DFT results

PET-OMat-S (machine-learned potential) gives HfSnO4 (Cmmm) (under +1.5% shear between [010] and [001]) a ΔE vs. the undeformed cell of 0.797 meV per atom and a shear stress τ of 1.333 GPa.

PET-MAD-S 1.6 (machine-learned potential) predicts that Zr6CN3 (R3) (+0.75% [0001] uniaxial strain) has a ΔE vs. the undeformed cell of 0.667 meV per atom and a stress along the uniaxial loading direction (positive for tension) of 1.999 GPa.

HSE03 gives H4MgO2Cl2 (C2/m) a computed direct gap Eg,dir of 6.702 eV.

PW91 predicts that a two-dimensional structure of InSbSeTe2 (+1.5% in-plane biaxial strain) has a directional harmonic mean hole mass ⟨1/mh*⟩⁻¹ of 1.123 m0.

DFT-PBEsol gives LiBiTiSnO6 (R3) (+1.5% [11-20] uniaxial strain) a ΔE vs. the undeformed cell of 0.936 meV per atom and a stress along the uniaxial loading direction (positive for tension) of 1.321 GPa.

revTPSS gives Fe2PBr (R-3m) (remark: doubtful) a density of states within about 0.2 eV of the Fermi energy of 0.336 states/eV per atom and a spin polarization ratio near the Fermi energy of -42.35 %.

DFT-PBE gives antifluorite Mg2Ge (Fm-3m) (under an applied pressure of 3 GPa) (remark: doubtful: the gap is so narrow that the bands may be crossed or inverted) a computed bandgap energy of 0.09 eV. In experiments on Mg2Ge (Fm-3m) at ambient pressure, the band gap is 0.57 eV (0 K, indirect).

MACE-MPA-0 (machine-learned potential) predicts that HfTi2TaSi4 (Pmmm) (under an applied pressure of 8 GPa) has a mean atomic volume of 14.8 A^3/atom.

RPBE+U gives a two-dimensional structure of NiO8Cl2 (-0.5% in-plane biaxial strain) an ionisation energy of 8.76 eV.

MACE-MPA-0 (machine-learned potential) predicts that Co2NiPtGe2Si2 (P4mm) (remark: doubtful) has an energy per atom referenced to the Pmm2 atomic arrangement of -0.001 meV per atom.

PET-MAD-S 1.6 (machine-learned potential) predicts that Ga2Al3As5 (R3m) has a B0 of 67 GPa.

PET-OMat-S (machine-learned potential) gives Li4Mn4PAs3 (P4mm) (remark: without LO-TO splitting) an ω_max(Γ) of 396 1/cm.

DFT-PBE predicts that SrSnO3 (P4/mbm) has a mean atomic volume of 13.8 A^3/atom. In the lab, SrSnO3 (Pnma) shows a volume of 13.13 Å³/atom (diffraction).

PET-OMAD-S (machine-learned potential) gives Ba3In2O5Cl2 (I4/mmm) a mean atomic volume of 18.6 A^3/atom. In experiments on it, the volume is 18.64 Å³/atom (diffraction).

DFT-PBEsol predicts that α-quartz GeO2 has an E_f of -1.65 eV atom⁻¹. Measurements on it find a formation enthalpy of -537.6 kJ/mol (hexagonal).

SevenNet-l3i5 (machine-learned potential) gives Pb6SSe5 (C2/m) a mean atomic volume of 29.6 A^3/atom.

r²SCAN+rVV10 gives CoBr2 (P-3m1) (remark: doubtful) an electron effective mass of 5.45 m0.

DFT-r2SCAN gives CrVO4-type FeVO4 a max. atomic spin moment ms of 4.131 μB. When FeVO4 (P-1) is measured, the ordered moment is 4.51 μB (for Fe, the largest of three sites, along the ellipse's major axis, at 2 K, by neutron diffraction).

DFT (LDA) gives MnNi3Al2 (P4/mmm) (uniaxial ε_[100] = -2.25%, ε⊥ = 0) a magnetic moment of 0.68 μB per atom.

DFT (LDA) gives TaMo3S8 (P-6m2) (+3% [0001] uniaxial strain) a density of states within about 0.4 eV of the Fermi energy of 0.174 states/eV per atom.

DFT-PBEsol predicts that Li2TaNbO6 (R3) (-3% uniaxial strain along [11-20]) has an average transverse strain of 0.705 %.

DFT (LDA) gives Mn2SeTe (P-6m2) (biaxially strained by -1% in the (11-20) plane) a mean atomic volume of 19.2 A^3/atom.

r²SCAN+rVV10 predicts that W3SnS5Se3 (P3m1) has a density of states within about 0.4 eV of the Fermi energy of 0.162 states/eV per atom.

DFT-PBEsol gives InAlGa2S6 (Cm) (-0.75% [010] uniaxial strain) a mean atomic volume of 19.9 A^3/atom.